Calculated properties

## Si$_3$N (Cmmm, no. 65), under 1.5 GPa
rev-vdW-DF2 results
mean atomic volume: 27 Å³ per atom

## MnRh$_2$Ga (Fm$\bar{3}$m, no. 225)
HSE06 hybrid DFT results
electronic density of states near the Fermi level (within about 0.2 eV): 0.252 states/eV per atom
spin polarization ratio near the Fermi energy: 6.41 %
largest local magnetic moment (spin contribution): 4.157 Bohr magnetons

## Ga$_2$AlN$_3$ (C222, no. 21)
M11 results
theoretical min. direct gap: 9.327 eV
experimental value: Ga2AlN3 (alloy, P63mc): band gap = 4.09 eV (film, photoluminescence peak)

## Ni2In-type CaH2 (P63/mmc), started as Cmcm
r2SCAN+D3(BJ) results
heat of formation: -0.7 eV per atom
experimental value: CaH2 (Pnma): formation enthalpy = -186.2 kJ/mol (298 K)

## C15 ZrCo$_2$ (Fd$\bar{3}$m, no. 227)
MACE-MPA-0 (machine-learned potential) results
mean atomic volume: 14 Å³ per atom
experimental value: volume = 13.89 Å³/atom (diffraction)

## Ru4IrCu3Al8 (Amm2)
optPBE-vdW results
mean atomic volume: 14 Å³ per atom

## NiCo$_2$CuSn$_4$ (C2/m, no. 12), lattice parameters set to NiAu$_2$CuSn$_4$ values
HSE06 hybrid DFT results
electronic density of states near the Fermi level (within about 0.2 eV): 0.502 states/eV per atom

## MnRu$_2$PdCo$_2$ (P4mm, no. 99)
DFT (PBEsol) results
remark: not the ground state
crystal density: 10.87 g/cm3
average nearest-neighbor distance: 2.512 angstrom
unit-cell parameter a: 2.605 angstrom
cell length c: 10.84 angstrom
mean radius of the first coordination shell around the ruthenium site: 2.635 angstrom

## C8H8OSe2 (P-1), at 0.5 GPa
HSE06+D3 results
maximum distance from C to its first-shell neighbors: 1.505 angstrom
ΔV/V$_0$: -4.074 %

## C$_4$H$_5$IN$_2$O (P$\bar{1}$, no. 2), under 2 GPa
HSE06+BSE results
binding energy E$_b$ of the lowest-energy direct exciton: 1.374 eV
energy of the lowest optically active exciton: 3.993 eV
n$_{BSE}$(589 nm): 1.996

## C$_4$H$_{11}$NO$_2$S (Pmn2$_1$, no. 31), [100]–[001] shear strain: +2.25%
G0W0+BSE results
binding energy E$_b$ of the lowest-energy direct exciton: 1.670 eV
energy of the lowest optically active exciton: 8.002 eV
n$_{BSE}$(589 nm): 1.603

## GeH$_3$Cl (Cmc2$_1$, no. 36)
HSE06+D3 results
theoretical E$_g$: 6.1 eV

## Ag2Sb2MnTe6 (C2/m)
r2SCAN meta-GGA results
heat of formation: -0.2 eV per atom

## SrCu (Pm$\bar{3}$m, no. 221)
PET-OMAD-S (machine-learned potential) results
mean atomic volume: 25 Å³ per atom

## CH$_4$N$_2$Se (Pmc2$_1$, no. 26), [100]–[001] shear strain: +3.6%
DFT-LDA results
hole effective mass (harmonic mean over directions): 1.051 m_e
E(ε) − E(0): 0.065 meV per atom
τ: 0.048 GPa

## Y4AuAsSe2 (P2/m), -0.8% uniaxial strain along [010]
SevenNet-l3i5 (machine-learned potential) results
E(ε) − E(0): 0.227 meV per atom
uniaxial normal stress (compression negative): -0.361 GPa

## ZrV$_2$S (Cmcm, no. 63)
HSE06 hybrid DFT results
remark: without LO-TO splitting
highest-frequency Γ mode without LO–TO splitting: 448 cm^-1

## SnGe2SeTe2 (Immm)
HSE06 hybrid DFT results
theoretical min. direct gap: 0.384 eV

## Na2InH5 (P4/mmm)
HSE06 hybrid DFT results
mean atomic volume: 15 Å³ per atom

## Sc2YAlN4 (Cm)
PET-OMAD-S+D3(BJ) (machine-learned potential) results
remark: without LO-TO splitting
highest-frequency Γ mode without LO–TO splitting: 668 cm^-1

## KNaNb$_2$O$_6$ (Pmm2, no. 25)
SCAN results
mean atomic volume: 13 Å³ per atom

## C$_6$H$_4$F$_4$Br$_2$As$_2$ (P$\bar{1}$, no. 2)
rVV10 results
remark: doubtful
average electron effective mass: 2.19 m_e

## PbZnTe2 (Amm2)
HSE06 hybrid DFT results
remark: doubtful
average Fermi velocity: 5.984 10⁵ m/s

## Hf$_2$CBi (P6$_3$/mmc, no. 194)
TPSS results
mean atomic volume: 18 Å³ per atom